Computed values

We ran phonons at Γ and the response to a field (r²SCAN+rVV10) on Mg₃BiN (P6₃/mmc, No. 194) (temperature: 600, bands: hse06, carriers: holes, doping: 19) and found that its εs (AMSET input) is 28.1 and its effective polar optical phonon energy ħω_po is 39 meV. When CaNiIn2 (Cmcm) is calculated with r2SCAN meta-GGA, the magnetization M is 0.00 μB/atom. When the (121) surface plane of La₅Pd₄S (Immm, No. 71) is calculated with DFT (PBEsol), the surface formation energy is 0.87 J m-2. We ran r2SCAN meta-GGA on LuHf₃C₄ (Cmmm, No. 65) and found that its volume per atom is 12.9 Å³ per atom. We ran Boltzmann equation in PET-MAD, on a structure that the potential relaxed and DFT didn't on ZnBe₂N₂ (P3̄m1, No. 164) (temperature: 300) and found that its MLIP-BTE fraction of phonon thermal conductivity arising from intermode tunneling at room temperature is 3.47 %, its τ_4ph⁻¹/τ_tot⁻¹ for heat-carrying phonons at room temperature (machine-learned potential, Boltzmann equation) is 14.6 %, its MLIP-BTE mean free path Λ50 at 50% thermal conductivity accumulation at room temperature is 6.1 nm, its lattice thermal conductivity κa at room temperature (Boltzmann transport, ML potential) is 13.89 W m-1 K-1, its bb component of the lattice thermal conductivity tensor at room temperature (BTE with MLIP force constants) is 13.89 W m-1 K-1 and its lattice thermal conductivity κL in the c direction at room temperature from the phonon BTE with a machine learning interatomic potential is 4.66 W m-1 K-1. When KDy2CuO4 (P2/m) is calculated with r²SCAN+U, the theoretical density is 6.50 g/cm³ and the decomposition energy ΔEd (compound minus competing phases) is 77 meV per atom. We ran Boltzmann equation in PET-MAD, on a structure that the potential relaxed and DFT didn't on KAlSi₇As₂ (R3m, No. 160) (temperature: 300) and found that its MLIP-BTE fraction of phonon thermal conductivity arising from intermode tunneling at room temperature is 0.93 %, its τ_4ph⁻¹/τ_tot⁻¹ for heat-carrying phonons at room temperature (machine-learned potential, Boltzmann equation) is 15.4 %, its MLIP-BTE mean free path Λ50 at 50% thermal conductivity accumulation at room temperature is 38.7 nm, its lattice thermal conductivity κa at room temperature (Boltzmann transport, ML potential) is 18.26 W m-1 K-1, its bb component of the lattice thermal conductivity tensor at room temperature (BTE with MLIP force constants) is 18.26 W m-1 K-1 and its lattice thermal conductivity κL in the c direction at room temperature from the phonon BTE with a machine learning interatomic potential is 1.68 W m-1 K-1. When the (211) surface plane of MgPo (magnesium polonide) (F4̄3m, No. 216) is calculated with r²SCAN+rVV10, the surface formation energy is 0.51 J m-2. When MoO₃ (molybdenum trioxide) (P2/c, No. 13) is calculated with r²SCAN+U, the ΔEf is -1.90 eV atom⁻¹. Measurements on MoO3 (Pnma) find a formation enthalpy of -755 kJ/mol (298 K). We ran a thermal average over PBEsol's bands (fitted to HSE06's, with spin-orbit coupling) on ordered Cd₀.₂₅Zn₀.₇₅Te (I4̄2m, No. 121) (carriers: electrons) and found that its HSE06 conductivity effective mass of electrons is 0.119 m₀. We ran r2SCAN meta-GGA on Ba₃MoN₄ (P4̄2₁c, No. 114) and found that its calculated energy gap is 1.82 eV. We ran r²SCAN+U with independent particles and r²SCAN+U's gap, at long wavelengths on TiTaV₂O₅N (P1, No. 1) and found that its long-wavelength birefringence in the independent-particle approximation is 0.277 and its n(0) (IPA) is 2.98. We ran r²SCAN+rVV10 on cubic zirconium nitride and found that its magnetization M is 0.00 μB/atom. We ran r²SCAN with the gap of HSE06, with independent particles on CaBe₂As₂ (P3̄m1, No. 164) and found that its film extinction coefficient at 365 nm is 1.01 and its index of refraction of the film at 365 nm is 3.72. When the (101̄4) surface plane of Fe₃O₂(O₂)₃ (R3̄m, No. 166) is calculated with r2SCAN meta-GGA, the WF is 6.42 eV. We ran r2SCAN meta-GGA on OsAl₂ (I4/mmm, No. 139) and found that its volume per atom is 13.8 Å³ per atom. When RbBiO₃ (Cmcm, No. 63) is calculated with HSE06 hybrid DFT, the volume per atom is 16.1 Å³ per atom. We ran r2SCAN meta-GGA on Cs₃SrSiS₄I (C2/c, No. 15) and found that its lattice contribution to the thermal conductivity along a at room temperature (Boltzmann transport, r2SCAN functional) is 0.17 W m-1 K-1, its BTE-calculated b-direction phonon thermal conductivity κph at room temperature in r2SCAN is 0.24 W m-1 K-1, its r2SCAN BTE lattice thermal conductivity along c at room temperature is 0.21 W m-1 K-1, its κ-weighted median phonon MFP (r2SCAN, BTE, 300 K) is 0.9 nm, its average LTC at room temperature excluding isotope scattering, from r2SCAN Boltzmann transport calculations is 0.21 W m-1 K-1 and its 4-phonon to total scattering rate ratio for heat-carrying modes (phonon BTE, r2SCAN, 300 K) is 23.7 %. We ran Meep, on r²SCAN with the gap of HSE06 on Sc3ZrRh4AsTe3 (P-43m) (gap: HSE06, wavelength: 365, period: 100, width: 30, height: 150) and found that its wire grid polarizer contrast ratio at 365 nm is 40.1 dB and its transmission of the wire grid at 365 nm is 62 %. When Tl₄HgZn₅Te₈ (C2, No. 5) (temperature: 300, mass of: Hg, mass: 65.4) is calculated with Boltzmann equation in r²SCAN, with Hg's mass set to 65.4, the directionally averaged κL at room temperature from the r2SCAN phonon BTE with one element's mass altered is 0.41 W m-1 K-1, the maximum directional κL at room temperature from the r2SCAN phonon Boltzmann transport equation with one element's mass modified is 0.48 W m-1 K-1, the smallest principal component of the lattice thermal conductivity tensor at room temperature from the Boltzmann transport equation with r²SCAN and a modified mass for one element is 0.37 W m-1 K-1, the ratio of κph along the most conductive direction to that along the least conductive at room temperature with one element assigned a different mass (Boltzmann transport, r²SCAN meta-GGA) is 1.29, the mean phonon thermal conductivity of the isotopically pure crystal at room temperature from the Boltzmann transport equation in r2SCAN, with the mass of one element altered is 0.41 W m-1 K-1 and the mean relative phonon linewidth at room temperature (BTE, r2SCAN, one element's mass changed) is 6.71 %. We ran DFT (PBEsol) on orthorhombic chromium monoboride and found that its volume per atom is 8.1 Å³ per atom. As measured, it has a volume of 8.55 Å³/atom (diffraction). We ran r2SCAN meta-GGA on Ir₃Ga₃Ge₄ (Im3̄m, No. 229) and found that its theoretical density is 10.79 g/cm³, its decomposition energy ΔEd (compound minus competing phases) is -15 meV per atom, its E_coh is 4.93 eV atom⁻¹ and its total density of states (TDOS) at EF is 0.28 per eV per atom. We ran r2SCAN meta-GGA on AgMn₄O₈ (Cm, No. 8) and found that its volume per atom is 10.5 Å³ per atom. We ran r2SCAN meta-GGA on ScZr₂N₃ (P4/nmm, No. 129) (spin-orbit: if heavy) and found that its r2SCAN square-wire resistivity ρ (w = 8 nm, T = 300 K, any SOC correction included) is 23.9 μΩ-cm.